DFT results

crystal & symmetry & case & method & calculated band-gap energy [eV] & measured \\
\hline
HfZrSn$_4$S$_{12}$ & - & isolated sheet & PBE0@PBE & 2.61 & - \\
SrMg$_2$Bi$_2$ & P$\bar{3}$m1 & - & HSE06@PBE & 1.18 & - \\
WMoS$_3$Te & P3m1 & ε$_{biax}$ = +1.6% in the (0001) plane, all other strains zero & PBE+D3(BJ) & 0.17 & - \\
YScN$_2$ & P$\bar{3}$m1 & - & GGA-PBEsol & 0.00 & - \\
In$_3$Ga$_2$AlP$_6$ & P3m1 & - & HSE06@PBE & 1.56 & - \\
CsSnCl2Br & P4/mmm & - & GW (G0W0 from PBE) & 1.27 & CsSnCl2Br (alloy, Pm-3m): band gap = 2.42 eV (diffuse reflectance) \\
cobalt monosilicide & F$\bar{4}$3m & - & r²SCAN & 0.00 & - \\
TaW6 & Fmmm & +1% biaxial strain in the (010) plane & GGA-PBE & 0.00 & - \\
caesium antimonide & Fm$\bar{3}$m & under an applied pressure of 2 GPa & GW (G0W0 from PBE) & 1.50 & Cs3Sb (phase not stated) at ambient pressure: band gap = 1.6 eV (direct) \\
Mg$_2$SeTe & R3m & - & LAK & 2.56 & - \\
Cs$_2$ZrF$_4$I$_2$ & P4/mmm & at the lattice parameters of Cs$_2$ZrF$_4$Br$_2$ & vdW-DF-C09 & 0.00 & - \\
BaSrRu2O6 & P4/mmm & -4.5% biaxial strain in the (001) plane, other dimensions held & GGA-PBE & 0.00 & - \\